First-principles data

We ran rev-vdW-DF2 on WSeS (space group R3m) and found that its heat of formation is -0.71 eV per atom.

We ran r2SCANh on CdS2O7 (space group P21) and found that its computed band gap is 6.09 eV.

We ran DFT-r2SCAN on Sc2Pb (space group Pnma) and found that its heat of formation is -0.48 eV per atom.

We ran DFT-r2SCAN on Mn3PtB2 (space group Amm2, no. 38) and found that its heat of formation is 0.02 eV per atom.

We ran DFT-r2SCAN on Cs2Co3Se4 (space group Ibam) and found that its heat of formation is -0.75 eV per atom.

We ran DFT-HSE06 on Pb3ZnSi5O14 (space group P321, no. 150) and found that its computed minimum direct band gap is 4.50 eV, its bandgap calculated with spin–orbit coupling (SOC) is 4.02 eV, its mass per unit volume is 5.93 g/cm^3 and its E_compound − E_competing phases is 79 meV/atom.

We ran r2SCANh on InGaTe2 (space group C2/m, no. 12) and found that its computed band gap is 1.19 eV.

We ran DFT-HSE06 on Na2LiAlAs2 (space group Ibam) and found that its computed band gap is 2.01 eV.

When Ca4Cu3O7 (space group Immm, no. 71) is calculated with DFT-PBE, the mass per unit volume is 4.44 g/cm^3, the cohesive energy per atom is 4.79 eV per atom and the Fermi-level density of states is 0.20 per eV per atom.

We ran DFT-PBE on Pd5HgSe (space group P4/mmm, no. 123) and found that its average volume per atom is 17.0 Å³/atom.

When MgV2N4 (space group R-3m, no. 166) is calculated with r2SCAN+rVV10, the net magnetic moment μ is 0.00 μ_B/atom.

We ran r2SCAN+rVV10 on Sr2LaInS4 (space group P4/mmm, no. 123) and found that its average volume per atom is 26.3 Å³/atom.

We ran DFT-HSE06 on Sb3AsS6 (space group Pmc21, no. 26) and found that its computed band gap is 1.45 eV.

We ran r2SCAN+rVV10 on ScSiTe3 (space group R-3, no. 148) and found that its modulus of rigidity (G) is 17 GPa and its modulus of elasticity in tension is 43 GPa.

When LiCr2O4 (space group C2/m, no. 12) is calculated with PBE+U, the heat of formation is -2.19 eV per atom.

We ran r2SCAN0 on RaF2 (space group Fm-3m, no. 225) and found that its average volume per atom is 21.5 Å³/atom. When it is measured, the volume is 21.65 Å³/atom (diffraction).

We ran DFT-HSE06 on LaHI2 (space group P63/mmc) and found that its computed band gap is 3.98 eV.

When KBa2InS4 (space group Ama2, no. 40) is calculated with r2SCAN+rVV10, the mass per unit volume is 4.27 g/cm^3, the E_compound − E_competing phases is 45 meV/atom and the cohesive energy per atom is 4.30 eV per atom.

We ran DFT-r2SCAN on YbCu2Si2 (space group I4/mmm, no. 139) and found that its average volume per atom is 15.5 Å³/atom.

We ran r2SCAN+U on Ac2MnPtO6 (space group Fm-3m) and found that its heat of formation is -2.59 eV per atom.

When EuGa2O(BO3)2 (space group C2, no. 5) is calculated with r2SCAN+U, with Eu²⁺ and U = 5 eV, the r2SCAN+U energy of the lowest unoccupied 4f state is 13.2 eV and the energy position of the topmost occupied 4f state from r²SCAN+U is 2.4 eV.

When CuCo(SeO3)2 (space group P21/c, no. 14) is calculated with r2SCAN+U (remark: the magnetic order is undecided), the net magnetic moment μ is 0.40 μ_B/atom.

When K2NaAlH5 (space group Cm, no. 8) is calculated with DFT-r2SCAN, the net magnetic moment μ is 0.00 μ_B/atom.

We ran DFT-HSE06 on NaCuHfS3 (space group Cmcm, no. 63) and found that its computed minimum direct band gap is 1.61 eV. Measurements on NaCuHfS3 (Pnma) find a band gap of 1.5 eV (powder, diffuse reflectance).

When PtPb2 (space group I4/mmm) is calculated with DFT-r2SCAN, the mass per unit volume is 13.24 g/cm^3, the cohesive energy per atom is 3.91 eV per atom and the Fermi-level density of states is 0.57 per eV per atom.

When rhombohedral LaOF (space group R-3m) is calculated with DFT-HSE06, the net magnetic moment μ is 0.00 μ_B/atom.

When LiY2Ge (space group Fm-3m, no. 225) is calculated with DFT-r2SCAN, the net magnetic moment μ is 0.00 μ_B/atom.

When NbO2F (space group Amm2, no. 38) is calculated with r2SCAN+D4, the net magnetic moment μ is 0.00 μ_B/atom.

We ran r2SCAN+rVV10 on LiMoCl4 (space group P2/m, no. 10) and found that its maximum local magnetic moment is 1.96 μB, its saturation magnetic polarisation Js is 0.00 T and its E(lowest non-FM order) − E(FM) is -68 meV per magnetic atom.

When CaZn2N2 (space group P-3m1, no. 164) is calculated with HSE06, on r2SCAN's cells, the ΔEg (HSE06) at 1% in-plane tensile strain is -40 meV.

When Mn2Zn (space group P6/mmm, no. 191) is calculated with DFT-PBE, the mass per unit volume is 7.50 g/cm^3, the E_compound − E_competing phases is 101 meV/atom, the cohesive energy per atom is 2.89 eV per atom and the Fermi-level density of states is 0.71 per eV per atom.

When CsNaGa2Te4 (space group C222, no. 21) is calculated with HSEsol, the computed minimum direct band gap is 1.18 eV and the mass per unit volume is 5.11 g/cm^3.